U2IrZn3 (P63/mmc) was studied in r²SCAN, where its V/N equals 17.8 Å3/atom.
Ti3O (P63/mmc, no. 194) was studied in r²SCAN, where its V/N equals 13.4 Å3/atom. As measured, Ti3O (P-31c) has a volume of 13.72 Å³/atom (diffraction).
Within r²SCAN, IrCuO4 (Cmmm, no. 65) is found to have a magnetic moment of 0.00 μ_B/atom.
Mo2Cu3O10 (P21/c, no. 14) was studied in r²SCAN+U, where its shear modulus G equals 25 GPa and its E equals 62 GPa.
Within r²SCAN+rVV10, NiTa2O4Se2 (Pm, no. 6) is found to have a magnetic moment of 0.01 μ_B/atom.
Within r²SCAN+U+rVV10, CoSbF6 (R3, no. 146) is found to have an enthalpy of formation of -2.37 eV atom⁻¹.
Within r²SCAN, Mn2CoSi3 (Pnma) is found to have a ρ_calc of 5.61 g/cm3, an energy relative to competing phases of 121 meV per atom, a cohesive energy of 4.47 eV atom⁻¹ and a D(E_F) of 0.42 per eV per atom.
Within r²SCAN, ScTiNbO6 (P-421m) (no spin) is found to have a V/N of 11.4 Å3/atom.
Within r²SCAN, NbMg2N3 (I4/m, no. 87) is found to have an enthalpy of formation of -1.07 eV atom⁻¹.
NiZnLa2S6 (P1, no. 1) was studied in r²SCAN+rVV10, where its enthalpy of formation equals -1.53 eV atom⁻¹.
Within r²SCAN, the (20-25) face of CoFe2Mn2 (R3m, no. 160) is found to have an E_surf of 1.99 J/m2.
Within r²SCAN, TiZrGe2N5 (P21/m, no. 11) is found to have a ρ_calc of 5.63 g/cm3, an energy relative to competing phases of 81 meV per atom, a cohesive energy of 5.58 eV atom⁻¹ and a D(E_F) of 0.14 per eV per atom.